Computed values

compound  space group  case  method  remark  result  experiment
MgSn<sub>3</sub>Cd<sub>2</sub>O<sub>6</sub>  P4mm  at 4.5 GPa  PBE+D3(BJ)  -  dilatation ΔV/V -9.807 %  -
GeC3  Imm2  -  PET-MAD-S 1.6 (machine-learned potential)  -  average volume per atom 8.6 Å3/atom  -
Li<sub>2</sub>TaVO<sub>6</sub>  R-3  -  DFT-PBE  -  calculated energy band gap 1.41 eV  -
Mn<sub>2</sub>SeTe  P-6m2  -  DFT-PBE  doubtful  electronic DOS in a window of about ±0.2 eV centered on the Fermi energy 0.079 states/eV per atom  -
LaY  R-3m  at 4 GPa  DFT-PBEsol  -  average volume per atom 29.6 Å3/atom  -
Li3SbO4  I4/mmm  +1.6% biaxial strain in the (001) plane  DFT-r2SCAN  -  calculated energy band gap 2.42 eV  -
Ca<sub>3</sub>AsSb  Pm-3m  +2.4% uniaxial strain along [110]  PBE+SOC  -  calculated smallest direct gap 0.230 eV  -
wurtzite CdS  P6<sub>3</sub>mc  -  DFT-r2SCAN  doubtful: it includes the strain energy of another functional's geometry  ΔE relative to the ZB phase -2.73 meV/atom  -
CrMnS<sub>2</sub>  P4/mmm  -  DFT-r2SCAN  -  electronic DOS in a window of about ±0.2 eV centered on the Fermi energy 0.289 states/eV per atom; Fermi-surface average of v<sub>F</sub> 5.289 10⁵ m/s; spin polarization near the Fermi level 67.24 %; maximum site-projected spin moment 4.480 Bohr magnetons  -
PbSi<sub>7</sub>C<sub>8</sub>  P3m1  +1.5% uniaxial strain along [0001], other dimensions held  DFT (LDA)  -  mean NN distance 1.906 angstrom; minimum first-shell distance around Si 1.837 angstrom; distance from silicon to the furthest atom in its first coordination sphere 1.919 angstrom  -
Ga<sub>3</sub>SbAs<sub>2</sub>  P3m1  -  DFT (LDA)  -  polycrystalline shear modulus in the Voigt-Reuss-Hill approximation 38.32 GPa; E<sub>VRH</sub> 96.23 GPa; elastic tensor component C<sub>11</sub> 120.4 GPa; elastic tensor component C<sub>12</sub> 42.45 GPa; elastic tensor component C<sub>13</sub> 32.37 GPa; elastic tensor component C<sub>33</sub> 135.3 GPa  -
Pb2O3  Cmcm  -  rev-vdW-DF2  -  average volume per atom 15.5 Å3/atom  Pb2O3 (P21/c): volume 15.28 Å³/atom (diffraction)
SnSi<sub>3</sub>O<sub>8</sub>  P3m1  -  MACE-MPA-0 (machine-learned potential)  without LO-TO splitting  highest optical phonon frequency at Γ 1193 cm-1  -
CdHgSeTe  R3m  -  DFT-PBE  -  energy difference ΔE with respect to the I-4m2 phase 7.59 meV/atom  -
Pb<sub>2</sub>FeBiO<sub>6</sub>  P4/mmm  -  DFT-PBE  -  net magnetization 0.37 Bohr magnetons per atom  -
CuIn2Sn2  C2/c  -1.5% uniaxial strain along [010]  DFT-PBEsol  -  energy relative to the unstrained structure 2.257 meV/atom  -
WCoGe  P-62m  -  PET-OMat-S (machine-learned potential)  -  frequency of the lowest Γ-point optical mode (negative values denote imaginary frequencies) 75.81 cm-1  -
paraelectric LiNbO<sub>3</sub>  -  +1% uniaxial strain along [1-100]  PET-MAD-S 1.6 (machine-learned potential)  -  energy relative to the unstrained structure 0.700 meV/atom; uniaxial stress (+ tensile, − compressive) 2.139 GPa  -
La<sub>2</sub>NCl<sub>3</sub>  Ibam  +0.5% biaxial strain in the (001) plane  DFT-PBEsol  -  energy relative to the unstrained structure 0.274 meV/atom; ⟨σ<sub>∥</sub>⟩ (tension positive) 0.462 GPa  -
MgZnO2  R-3m  +0.8% biaxial strain in the (0001) plane  rigid-ion Morse (force field)  without LO-TO splitting  highest optical phonon frequency at Γ 698 cm-1  -
TiTa<sub>2</sub>CN<sub>2</sub>  P-3m1  -  PET-OMat-S (machine-learned potential)  -  frequency of the lowest Γ-point optical mode (negative values denote imaginary frequencies) 86.03 cm-1  -
Au<sub>5</sub>Ag<sub>2</sub>  R-3m  +0.75% biaxial strain in the (0001) plane  DFT-PBE  -  average volume per atom 18.0 Å3/atom  -
In<sub>2</sub>SeS  -  isolated sheet, +1.2% biaxial strain in its plane  HSE06@PBE  -  calculated smallest direct gap 2.214 eV  -
SiCO<sub>4</sub>  C2  -  DFT (LDA)  -  effective mass of electrons 3.73 m_e  -
BiSb<sub>3</sub>S<sub>2</sub>Te<sub>4</sub>  R3m  +2.4% biaxial strain in the (001) plane, other dimensions held  DFT-HSE06  doubtful: the gap is so narrow that the bands may be crossed or inverted  calculated energy band gap 0.12 eV  -
Na<sub>4</sub>CaCS  P-6m2  +3% shear strain between [11-20] and [0001]  DFT-PBEsol  doubtful  electronic DOS in a window of about ±0.2 eV centered on the Fermi energy 0.126 states/eV per atom  -
PHF2  P212121  -0.75% biaxial strain in the (001) plane  PET-OMat-S+D3(BJ) (machine-learned potential)  -  average volume per atom 12.7 Å3/atom  -
CuCd  Pm-3m  on the lattice of CuZn  DFT-PBEsol  without LO-TO splitting  highest optical phonon frequency at Γ 271 cm-1  -
WSnO4  Pnna  -1% biaxial strain in the (100) plane  DFT-PBEsol  -  energy relative to the unstrained structure 1.848 meV/atom; ⟨σ<sub>∥</sub>⟩ (tension positive) -1.872 GPa  -
TiTa  P4/mmm  -  PET-OMat-S (machine-learned potential)  -  heat of formation 0.12 eV atom⁻¹  -
rhombohedral BiAlO<sub>3</sub>  R3c  -  HSE06@PBE  -  calculated energy band gap 4.09 eV  -
NbAl<sub>2</sub>  I4/mmm  at 9 GPa  DFT (LDA)  -  electronic DOS in a window of about ±0.2 eV centered on the Fermi energy 0.677 states/eV per atom; Fermi-surface average of v<sub>F</sub> 4.667 10⁵ m/s  -